HgS₅Zn₄ in I4̄, tetragonal, neutral antisite mercury on the sulfur sublattice (HgS) (next to 4 Zn), 30-atom cell, from the pure elements by r2SCAN meta-GGA => E_f 5.0 eV
CuAlSe2 in P42/m, (101) surface, 8.3 Å film by HSE06 hybrid DFT => calculated bandgap energy 3.4 eV [experiment: bulk CuAlSe2 (I-42d): band gap 2.74 eV (single crystal, 77 K, photoreflectance A exciton)]
(112̄0) Cu₂Ta surface in P6/mmm, hexagonal, 8.4 Å film by DFT (PBEsol) => electronic DOS in a window of about ±0.2 eV centered on the Fermi energy 0.877 states/eV per atom
RbHg2InTe4 in I222, (010) surface, 8.8 Å film by rev-vdW-DF2 => valence band maximum below the vacuum level 5.5 eV
CoIr₄Ru₄, (100) slab, about 8 Å thick (on the ordered crystal's own axes), with Pt for the outermost Ir by DFT (PBEsol) => WF 4.9 eV
Mg₂O₆TiZr in P4mm, tetragonal, substitutional vanadium impurity at the titanium site, 1 in 4 by SCAN+rVV10 => calculated occupied-unoccupied gap 1.656 eV
(100) AgBaMg₂Zn surface in I4mm, tetragonal, 9.1 Å film by r2SCAN meta-GGA => nearest-neighbor distance averaged over all atoms 2.886 Å, geometric slab thickness excluding atomic radii 6.925 Å, minimum interatomic distance 2.624 Å
AuNi₄Zn₃ in Pmma, orthorhombic by r2SCAN meta-GGA => a-axis length 8.351 Å, b-axis lattice constant 5.466 Å, length of lattice vector c 4.288 Å
(100) Ag₃AlLa surface in I4mm, tetragonal, 8.6 Å film by HSEsol (remark: doubtful: it includes the strain energy of another functional's geometry) => surface formation energy 1.0 J/m2
Cu₂STe₂Zr in P1̄, triclinic, neutral antisite zirconium on the copper sublattice (ZrCu) (next to 1 Cu, 2 S, 2 Te and 2 Zr), 24-atom cell, from the pure elements by MACE-MPA-0 (machine-learned potential) => E_f -0.5 eV
Ge₂Te₁₆Ti₉ in C2/m, monoclinic, middle pair by HSE06 hybrid DFT (remark: doubtful: it includes the strain energy of another functional's geometry) => defect pairing energy (negative when pairing is favourable) 0.124 eV
WRh8 in I4/mmm by HSE06 hybrid DFT => calculated bandgap energy 0.0 eV